First-principles data

Formula; Space group; System; observed; Functional; Remark; Result
Cu2CdSnSeTe3; Cm; +3% uniaxial strain along [010]; -; MACE-MPA-0 (machine-learned potential); -; volume 30 Å³ per atom
Ti2TaMo3; P2/m; -; -; HSE; doubtful: it includes the strain energy of another functional's geometry; formation energy 0.0 eV per atom
IrNi2InC; P4/mmm; -; -; PBEsol+DMFT; -; "largest lasting moment of a d shell in the paramagnet 0.066 μB; largest instantaneous moment of a d shell 1.004 μB; mass enhancement of the quasiparticles 1.181"
BaCaSr₂Au₈; C2/m, no. 12; -; -; r2SCAN+D3(BJ)-ATM; -; formation energy -0.8 eV per atom
In₂TeS; Pmn2₁, no. 31; -; -; TASK; -; calculated band gap 1.3 eV
chalcopyrite ZnSiN₂; -; biaxial ε∥ = -2%, (110) plane; -; GGA-PBEsol; -; static dielectric constant 9
Mg3Ir2Ag; P4/mmm; -; -; r²SCAN; -; "lattice constant a 3.180 Å; lattice constant c 9.307 Å; density 9.970 g/cm³; mean distance to the nearest neighbour 2.690 Å; mean distance from Mg to its 14 nearest neighbours 2.914 Å"
LaCuS₂; R3̄m, no. 166; -; LaCuS2 (P21/c): volume = 20.86 Å³/atom (diffraction); PET-MAD-S 1.6 (machine-learned potential); -; volume 30 Å³ per atom